Computed values

crystal  space group  case  method  result  measured
o-phosphorus(V) oxide  -  non-spin-polarized  DFT (r2SCAN)  energy of formation -2.11 eV per atom  P4O10 (orthorhombic, Fdd2): formation enthalpy = -3096 kJ/mol (298 K)
copper diphosphide  #14  -  DD-r2SCANH with spin-orbit coupling  theoretical band gap 1.35 eV  band gap = 1.51 eV (optical absorption edge at room temperature)
V4MoMn  P4/mmm  (103) surface  DFT (r2SCAN)  surface energy 2.56 J/m²  -
FeGa2F9  P-3c1  -  HSEsol  theoretical least direct gap 5.38 eV; theoretical band gap with spin-orbit coupling 5.34 eV; density 4.19 g/cm³  -